Calculated properties

With DFT (PBEsol), we obtain for InTe (space group I4/mcm) an E_form of -0.25 eV atom⁻¹. As measured, it has a formation enthalpy of -17.2 kcal/mol (298 K).
With PBE+D3(BJ), we obtain for a 2D sheet of In2SeS (space group P63mc) (2 layers thick) (remark: doubtful) an ionization energy of 6.07 eV.
Calculations on a (100) surface slab of ZrTiSi2 (about 10 Å thick, orientation given in the ordered crystal's axes, with tantalum in place of the outermost zirconium) with DFT (PBE) yield a DOS near EF (about ±0.2 eV) of 0.496 states/eV per atom.
With PW91, we obtain for a 2D sheet of Ge6Te5S an ionization energy of 4.38 eV.
Calculations on RbCd4As3 (space group C2/m) with DFT (PBE) yield a V/N of 28.2 A^3/atom. As measured, RbCd4As3 (R-3m) has a volume of 26.70 Å³/atom (200 K, diffraction).
Calculations on the (110) surface of IrNiSi2 (space group Pmm2) (6.7 Å film) with DFT (PBEsol) yield a surface formation energy of 1.37 J/m^2.
Calculations on a neutral silicon vacancy defect (site 1 of 2) in SiGe (space group P63mc) (32-atom cell, Ge-rich growth conditions) with DFT (PBEsol) (remark: doubtful) yield a ΔEf of 2.18 eV.
With DFT (PBEsol), we obtain for MoWSi4 (space group Cmmm) (remark: doubtful) a DOS near EF (about ±0.2 eV) of 0.086 states/eV per atom.
With DFT (PBE), we obtain for 3C-SiC (space group F-43m) a maximum zone-centre phonon frequency ω_max of the modelled cell of 802.6 cm⁻¹.
Calculations on a sheet of BiSbSeTe2 (space group R3m) (2 layers) with PET-OMat-S+D3(BJ) (machine-learned potential) yield a cleaving energy of 0.40 J/m^2.
Calculations on the (11-20) surface of Ga2AlAs2Sb (space group P3m1) (10.3 Å film) with DFT (r2SCAN) yield an electron affinity (EA) of 4.17 eV.
With DFT (PBE), we obtain for the (0 1 0) facet of Ge2SiN4 (space group P21/m) (6.1-Å-thick slab) an electron affinity (EA) of 4.85 eV.
Calculations on Th2AsPTe2 (space group P-4m2) with DFT-LDA yield a DOS near EF (about ±0.4 eV) of 0.281 states/eV per atom.
With PBE+D3(BJ), we obtain for NbCl4 (space group C2/m) an average distance from Cl to the nearest atom of 2.396 Å.
With DFT (PBEsol), we obtain for a neutral Sb interstitial in In2PSb (space group P-4m2) (32-atom cell) a calculated gap between the highest occupied and lowest unoccupied levels of 0.000 eV.
With DFT (PBE), we obtain for the (001) surface of SnF2 (space group P41212) (8.5 Å film) a surface formation energy of 0.03 J/m^2.
Calculations on substitutional boron on the carbon site in LiC (space group Immm) (-1.5% biaxial strain in the (100) plane, 1/16 doping) with HSE06@PBE yield a calculated gap between the highest occupied and lowest unoccupied levels of 1.807 eV and a highest spin moment of any atom of 0.138 μB.
Calculations on Co2FeAl (space group P4/mmm) with DFT (PBEsol) (remark: doubtful) yield a DOS near EF (about ±0.2 eV) of 0.294 states/eV per atom and a spin polarisation near the Fermi level of 38.05 %.
With PET-MAD-S 1.6+D3(BJ) (machine-learned potential), we obtain for AlBN2 (space group Pmn21) an E_form of -1.25 eV atom⁻¹.
With HSE06@PBE, we obtain for the (010) surface of SnGeO4 (space group P21212) (7.7 Å film) an electron affinity (EA) of 5.92 eV.
With DFT (r2SCAN), we obtain for a neutral silicon vacancy defect (site 10 of 10) in SnGeSi14 (space group Cm) (32-atom cell, μi = μi(pure element)) (remark: doubtful: it includes the strain energy of another functional's geometry) a ΔEf of 2.17 eV.
With DFT (PBE), we obtain for the (100) surface of VNbO4 (space group I-4m2) (5.8 Å film) a work function of 3.91 eV.
Calculations on the (10-10) surface of ZrTa2C3 (space group P-3m1) (5.5 Å film) with PET-OMAD-S (machine-learned potential) yield a surface formation energy of 4.00 J/m^2.
With DFT (r2SCAN), we obtain for the (11-20) facet of Ta2Nb2CN3 (space group P3m1) (6.0-Å-thick slab) a calculated electronic band gap of 0.00 eV.